Calculated properties

At the r2SCAN+rVV10 level, SrHgSn (space group P63mc) shows a net magnetic moment of 0.00 μB per atom. According to Boltzmann equation in r2SCAN, rutile SnO2 (space group P42/mnm) (temperature: 300) has a mean lattice thermal conductivity at 300 K by the Boltzmann equation in r2SCAN of 46.14 W/(m K). Experiment gives it a thermal conductivity of 30.3 W/(m K) (ceramic, 311 K, 98% SnO2, bulk density 6.62 g/cm3). According to an independent-particle absorption spectrum (r2SCAN+rVV10, shifted to HSE06's gap), Cl2 F1 Sc1 (space group Immm) has a birefringence at 589 nm of 0.242, a refractive index at 589 nm of 1.80 and a calculated height of the onset of absorption above the band gap of 0.23 eV. At the PBEsol, harmonic level, Cs2KBiF6 (space group Fm-3m) shows a lowest optical phonon at Γ (negative if imaginary) by PBEsol of -69 cm⁻¹, a highest phonon at Γ without the LO shift by PBEsol of 458 cm⁻¹, a lowest phonon among the waves that double the cell (negative if imaginary) by PBEsol of -66 cm⁻¹, a most imaginary phonon (negative, or 0 if there is none) by PBEsol of -69 cm⁻¹ and a top of the phonon spectrum by PBEsol of 458 cm⁻¹. According to r2SCAN+rVV10, F8 Pb1 Pt1 (space group C2) has a formation energy of -1.75 eV per atom. At the a learned potential, quasi-harmonic to first order, on a structure that the potential relaxed and DFT didn't level, LuIrC2 (space group Amm2) shows a mean linear thermal expansion at 300 K by a learned potential of 9.3 10⁻⁶/K, a mean Grüneisen parameter at 300 K by a learned potential of 1.66, a thermal pressure coefficient at 300 K by a learned potential of 4.10 MPa/K, a thermal expansion along a at 300 K by a learned potential of 23.9 10⁻⁶/K, a thermal expansion along b at 300 K by a learned potential of -2.4 10⁻⁶/K and a thermal expansion along c at 300 K by a learned potential of 6.5 10⁻⁶/K. At the r2SCAN+rVV10 level, CdSb7As (space group Cm) (no spin) shows a density of 6.78 g/cm³, a cohesive energy of 2.61 eV/atom and a states at Fermi level of 0.323 per eV per atom. According to DFT-r2SCAN, ZnB2S4 (space group I-4) (temperature: 300, doping: 19) has a calculated band gap of the bands used, negative for an overlap of 3.10 eV. According to anisotropic Eliashberg theory in PBEsol, Bi1 Pd1 (space group P63/mmc) has a superconducting temperature by anisotropic Eliashberg theory of 0.5 K. In experiments on Bi1 Pd1 (α, P21), the superconducting temperature is 3.7 K (single crystal, tunnel diode oscillator). According to r2SCAN, of the electrons alone, at long wavelengths, Cl1 O4 Ta1 (space group P21) has a refractive index of 1.976 and a birefringence of 0.525. At the r2SCAN+rVV10 with independent particles and HSE06's gap, where absorption reaches 1 per μm level, O2 Sb1 (space group Pnna) shows a photon energy at which absorption reaches 1 per μm of 3.51 eV. According to DFT-r2SCAN, F6 Na2 Pb1 Sn1 (space group R3) has a bulk modulus of 23 GPa. According to DFT-r2SCAN, Zr3Mo2Al3B (space group P63/mcm) has a spin polarisation of the current, negative for the minority spin of 0.0 %. According to DFT-HSE06, Ag2 Se1 (space group I41/amd) has a calculated band gap of 0.00 eV. Experiment gives Ag2 Se1 (orthorhombic, P212121) a band gap of 0.15 eV. At the DFT-HSE06 level, Ga2 P4 Sn1 Zn1 (space group Pmm2) shows a net magnetic moment of 0.00 μB per atom. At the DFT-PBE level, Ba1 P1 Zn1 (space group P63/mmc) shows a density of 5.21 g/cm³, an energy above competing phases of 91 meV/atom, a cohesive energy of 2.86 eV/atom and a states at Fermi level of 0.63 per eV per atom. At the r2SCAN+rVV10 level, Al1 Be2 F7 (space group P21) shows a net magnetic moment of 0.00 μB per atom. At the DFT-r2SCAN level, rock-salt LaP (space group Fm-3m) shows a mean electron effective mass of 0.16 electron masses. According to DFT-PBEsol, Ce2ThO6 (space group Immm) has a mean width of the phonons, as a share of their frequency, at 300 K by the Boltzmann equation in PBEsol of 2.2 %, a lattice thermal conductivity in its worst direction at 300 K by the Boltzmann equation in PBEsol of 9.36 W/(m K), a ratio of the best direction's lattice thermal conductivity to the worst's at 300 K by the Boltzmann equation in PBEsol of 1.15, a lattice thermal conductivity in its best direction at 300 K by the Boltzmann equation in PBEsol of 10.76 W/(m K), a free path beyond which half of the heat is carried at 300 K by the Boltzmann equation in PBEsol of 22.7 nm and a mean lattice thermal conductivity with one isotope of each element at 300 K by the Boltzmann equation in PBEsol of 10.15 W/(m K). At the PBEsol with the coupling to phonons level, ε-ZrH2 shows a Sommerfeld coefficient γ of 1.47 mJ/(mol K²). At the DFT-PBEsol level, Ru2AlSi (space group Fm-3m) shows a logarithmic mean energy of the phonons that couple of 21.7 meV and a product of λ and the phonons' mean square energy of 210 meV². At the DFT-HSE06 level, B1 N1 (space group P-6m2) shows a calculated least direct gap of 5.82 eV. As measured, B1 N1 (hexagonal (layered), P63/mmc) has a smallest direct gap of 6.42 eV (film, 300 K, photocurrent excitation spectroscopy). According to DFT-HSE06, Br9 K2 Nb3 (space group C2/m) has a calculated least direct gap of 1.47 eV. According to linear response in PBEsol, Zr4BSe3 (space group R3m) has an electron-phonon coupling λ of 0.38. At the DFT-HSE06 level, Ca1 Na1 Sb1 (space group Pnma) shows a calculated band gap of 1.78 eV. At the r2SCAN, of the electrons alone, at long wavelengths level, Li2 O6 Ti1 W1 (space group R3) shows a refractive index of 2.071 and a birefringence of 0.411. According to DFT-PBEsol, Cl1 Li3 N1 Ni1 (space group Imm2) has a phonon-limited resistivity at 300 K along the best direction of 1.47 μΩ cm, a ratio of the highest to the lowest resistivity by direction of 420.69 and a resistivity at 300 K of a square wire 8 nm wide of 2.8 μΩ cm. At the DFT-r2SCAN level, In6MoO12 (space group R-3) shows a density of 6.94 g/cm³, an energy above competing phases of 32 meV/atom and a cohesive energy of 4.72 eV/atom. At the DFT-r2SCAN level, Bi2 Li5 Pt1 (space group P-4m2) (wavelength: 633, thickness: 10) shows a least plasma energy over polarisations of 3.19 eV, a ratio of the second-greatest to the greatest of the three principal plasma energies of 1, a reflectance at 633 nm of 27 %, a plasmonic quality −ε1/ε2 at 633 nm of 0.00, a lightness L* of 63 and a redness a* of -3. According to DFT-r2SCAN, In2 Mg1 Te4 (space group I-4) has a calculated Kane energy of the transition across the least direct gap of 6.64 eV and a calculated height of the onset of absorption above the band gap of 0.10 eV. According to DFT-r2SCAN, As3 La4 Te1 (space group Cmmm) has a resistivity at 300 K of 26.0 μΩ cm. At the DFT-PBEsol level, ThPtSi (space group I41md) shows a phonon-limited resistivity at 300 K along the best direction of 81.11 μΩ cm, a ratio of the highest to the lowest resistivity by direction of 2.53, a phonon-limited resistivity at 77 K by Ziman's formula of 20.50 μΩ cm, a rise of the phonon-limited resistivity with temperature at 300 K of 0.35 % per K, a Drude lifetime of the electrons at 300 K of 4.9 fs and a plasma energy in PBEsol of 3.13 eV.